- TiWO5 (titanium tungsten oxide) (space group I4mm), at a pressure of 20 GPa: HSE06 hybrid DFT computed smallest direct gap 2.299 eV
- La2TaNbO8 (lanthanum tantalum niobium oxide) (space group C2), under biaxial strain of -0.75% in the (100) plane: HSE06@PBE computed smallest direct gap 5.937 eV
- SnGeSi2O8 (space group C2), [100] axis strained uniaxially by +1.6%: HSE06@PBE computed smallest direct gap 5.338 eV
- AgCd2InS4 (space group Pmn21): DFT-LDA computed smallest direct gap 0.551 eV
- Ge2N2O (space group Cmc21), -0.5% biaxial strain in the (001) plane: DFT (PBEsol) computed smallest direct gap 2.993 eV
- InGa2N3 (indium gallium nitride) (space group I-4m2), [001] axis strained uniaxially by +2%: DFT (PBE) computed smallest direct gap 0.453 eV
- 2H-InAgO2, under biaxial strain of -3% in the (0001) plane: GW (G₀W₀@PBE) computed smallest direct gap 1.931 eV [measured: unstrained InAgO2 (3-layer polytype, R-3m): smallest direct gap = 3.0 eV (powder, diffuse reflectance)]
- ordered Sn0.125Si0.875C (space group P3m1), [11-20] axis strained uniaxially by -1.5%: HSE06@PBE computed smallest direct gap 3.113 eV